Computed values

## α-trititanium pentoxide, (001) facet, 5.0 Å film
MACE-MPA-0 (machine-learned potential) results
specific surface energy: 0.98 J/m^2

## Sr2ZrRuO6 (space group I4/m), F_O (4-fold site), 8.33% F
HSE06 results
total spin magnetic moment of the cell: 3 μB
largest local spin magnetic moment μ_spin: 1.534 μB

## LiBeAs (space group P4/nmm), (100) surface, 7.5 Å film
PBE results
ionization energy: 4.11 eV

## gallium antimonide (GaSb) (space group I-4m2), V_Sb^{0}, under +3% of biaxial strain in the (001) plane, 32-atom cell
PBEsol results
average nearest-neighbor outward relaxation at the defect site: -0.213 Å
maximum change in position of a host atom: 0.743 Å

## 4H-silicon carbide, (10-10) facet, 10.7 Å film, hydrogen-capped
HSE06 results
theoretical electronic band gap: 3.57 eV
observed: bulk SiC (4H, P63mc): band gap 3.27 eV (298 K)

## ordered MgSn0.5Si0.5N2 (space group I-4), (100) facet, 4.7 Å film
LDA results
EA: 3.71 eV

## wurtzite beryllium selenide (space group P63mc), (11-20) facet, 11.0 Å film
PBE results
EA: 2.90 eV

## ordered AlSe0.5S0.5 (space group R3m), nanosheet, 3 layers
HSE03 results
theoretical E_g (direct): 3.031 eV

## cubic niobium carbide
MACE-MPA-0 (machine-learned potential) results
ΔE_f: -0.55 eV per atom
observed: formation enthalpy -138.9 kJ/mol (298 K)

## H2MnO2 (space group C2/m), neutral H vacancy, 30-atom cell
LDA results
total spin magnetic moment of the cell: 1 μB
largest local spin magnetic moment μ_spin: 4.795 μB

## bcc Fe (space group Im-3m), Ni substituting for Fe, 1 in 32
PBEsol results
DOS near E_F (about ±0.4 eV): 0.969 states/eV per atom
spin polarization P close to the Fermi level: 23.73 %
total spin magnetic moment of the cell: 67.2 μB
largest local spin magnetic moment μ_spin: 2.224 μB

## ordered In0.75Ga0.25Se0.75S0.25 (space group P3m1), P_Se (site 2 of 3), 1 in 12
PBE0 results
remark: doubtful
total spin magnetic moment of the cell: 0.500 μB
largest local spin magnetic moment μ_spin: 0.149 μB

## TaMo (space group Pm-3m)
PBEsol results
lattice parameter along the a axis: 3.197 Å

## ScVSiGe (space group Pmc21), (010) facet, 10.1 Å film
PBEsol results
work function: 4.31 eV

## CdBiS2Br (space group C2/m)
MACE-MPA-0+D3(BJ) (machine-learned potential) results
mean atomic volume: 24.7 Å³ per atom
observed: volume 24.94 Å³/atom (293 K, diffraction)

## vanadium tetrafluoride (VF4), O_F (1-fold site) in a sheet, 12.5% O
HSE06 results
theoretical energy gap between occupied and unoccupied states: 3.003 eV
total spin magnetic moment of the cell: 1 μB
largest local spin magnetic moment μ_spin: 0.974 μB

## YScAl2N4 (space group R-3m)
PBEsol results
wavenumber of the lowest-lying optical phonon at the Brillouin zone centre (negative if imaginary): 110.2 1/cm

## Al4C2Si (space group R-3m)
r2SCAN results
DOS near E_F (about ±0.2 eV): 0.215 states/eV per atom

## CsCNO (space group Pnma)
MACE-MPA-0 (machine-learned potential) results
mean atomic volume: 25.2 Å³ per atom

## Ti3Sn (space group Pm-3m), V_Ti^{0}, 32-atom cell
r2SCAN results
DOS near E_F (about ±0.4 eV): 1.353 states/eV per atom

## rutile-type ruthenium dioxide, (001) facet, 6.2 Å film
optB88-vdW results
specific surface energy: 2.04 J/m^2

## RuCuAl (space group F-43m), Sn substituting for Al, 1 in 8
PBEsol results
energy of substitution: 0.40 eV

## c-boron arsenide
PET-OMAD-S+D3(BJ) (machine-learned potential) results
Voigt–Reuss–Hill shear modulus: 110.8 GPa
Hill Young's modulus E_H: 263.2 GPa
elastic tensor component C11: 251.6 GPa
elastic tensor component C12: 84.67 GPa
elastic tensor component C44: 134.0 GPa
Voigt-Reuss-Hill Poisson ratio ν_VRH: 0.187
observed: shear modulus 128 GPa (zinc blende, single crystal, from measured elastic constants), Young's modulus 388 GPa (cubic, single crystal), C11 285 GPa (cubic, single crystal, 298 K), C12 76 GPa (single crystal, 295 K, picosecond interferometry), C44 149 GPa (cubic, single crystal, 298 K), Poisson's ratio 0.22 (cubic)

## LiGe (space group I41/a), (110) facet, 10.5 Å film
PBE results
average nearest-neighbor distance: 2.643 Å
height difference between the highest and lowest nuclei in the film: 9.519 Å
smallest interatomic separation: 2.484 Å